Simulation summary

* CaMg2S3 in Immm: DFT (LDA) (remark: doubtful: it includes the strain energy of another functional's geometry) energy of formation -1.8 eV/atom
* monoclinic CaMg5Se6 in C2/m, neutral selenium self-interstitial (Se_i), 36 atoms per supercell: DFT (r2SCAN) largest shift of a host atom 1.898 Å
* alpha-GeTe in R3m, Zn substituting for Ge, 1 in 16: DFT (r2SCAN) theoretical widest gap near the Fermi level 0.650 eV, theoretical gap between filled and empty levels 0.650 eV; vs observed: undoped GeTe (R3m): optical gap 0.5 eV
* tetragonal Sr2AuZn4Al3 in P-4m2, neutral aluminum monovacancy (VAl) (4-fold site), 40 atoms per supercell: WC density of states within about 0.4 eV of the Fermi level 0.452 states/eV per atom
* hexagonal cesium vanadium trichloride in P6_3/mmc: hybrid DFT (HSE06) (remark: not the ground state) largest spin moment on one atom 2.643 μB; vs observed: ordered moment 1.97 μB (for V, neutron diffraction)
* cubic MnFeNiGa in F-43m: DFT (r2SCAN) density of states within about 0.2 eV of the Fermi level 0.533 states/eV per atom, mean Fermi velocity 2.071 10⁵ m/s, spin polarisation near the Fermi level 69.38 %, largest spin moment on one atom 3.123 μB
* monoclinic BaCuCrTe3 in P2_1/m, neutral tellurium monovacancy (VTe) (next to 1 Cr and 3 Cu), 24 atoms per supercell: DFT (r2SCAN) theoretical widest gap near the Fermi level 0.374 eV, theoretical gap between filled and empty levels 0.374 eV
* V2Nb2C3Si in P3m1, Ta substituting for V (site 3 of 4), 8.33% Ta: DFT (PBEsol) density of states within about 0.4 eV of the Fermi level 0.536 states/eV per atom
* CaZnSn in P63mc, Sb substituting for Sn, 1 in 8: DFT (r2SCAN) lattice constant a 4.649 Å, lattice constant c 7.604 Å, mean distance from the doped site to its 10 nearest neighbours 3.169 Å, change in volume per atom 0.591 %
* CrSb3S8 in R-3m, sheet, 2 layers: HSE03 (remark: doubtful: this k-mesh is coarse for a metal) work function 5.5 eV
* tetragonal Ti2MoSb in P4/mmm, (110)-oriented surface, 9.6 Å thin film: hybrid DFT (HSE06) (remark: doubtful: it includes the strain energy of another functional's geometry) surface energy 1.5 J/m2
* monoclinic In2GaAlP4 in Pc, neutral indium antisite on the aluminum site (InAl), 32-atom supercell, elemental reference states: DFT (r2SCAN) defect formation energy 0.7 eV
* HfNbRh6 in P-6m2, Ru substituting for Rh (site 2 of 2), 1 in 18: DFT (PBEsol) substitution energy 0.7 eV
* VRu3, (111)-oriented film, approximately 9 Å thick, with Ni on the outermost Ru sites: DFT (LDA) theoretical band gap 0.0 eV
* Ag2Cr2SnS6 in C2/m, (110) surface, 10.3 Å film: DFT (r2SCAN) net moment 0.5 μB/atom
* tetragonal SrCuGaN in P4/nmm, neutral strontium monovacancy (VSr), 32-atom supercell, elemental reference states: hybrid DFT (HSE06) (remark: doubtful: it includes the strain energy of another functional's geometry) defect formation energy 4.0 eV